Simulation summary

L12-ordered Fe₃Pt by LDA -> magnetic moment 1.84 Bohr magnetons per atom [experiment: Fe0.75Pt0.25 (alloy, Fm-3m): saturation moment per atom 2.2 μB (magnetization)]